Calculated properties

Formula, Space group, Case, Functional, Calculated lowest direct bandgap [eV], experiment
InGaAlP3, Cm, "(010) slab, 3.9 Å film", HSE06@PBE, 2.940, -
WSSe, P-3m1, -, GLLB-SC, 2.001, "WSSe (alloy, P63/mmc): optical gap 1.77 eV (1 layer, micro-photoluminescence peak)"
scotlandite (PbSO3), -, "(010) slab, 10.6 Å film", PBEsol, 3.083, -
orthorhombic GeS, -, "isolated sheet, 1 layer", PBE0@PBE, 3.208, "bulk GeS (Pnma): smallest direct gap 1.7 eV (single crystal, 20 K, photoreflectance)"
InAgTe2, P-421m, "(100) surface, 11.0 Å film", PBE, 0.458, "bulk InAgTe2 (I-42d): smallest direct gap 1.12 eV (300 K, absorption)"
half-Heusler TaFeSb, -, -, PBEsol, 1.546, -
ZnZrO3, R3c, -, PBEsol, 3.669, -
rocksalt NaBr, -, "(001) slab, 11.8 Å film", HSE06@PBE, 5.389, bulk NaBr (Fm-3m): optical gap 6.7 eV (lowest absorption peak)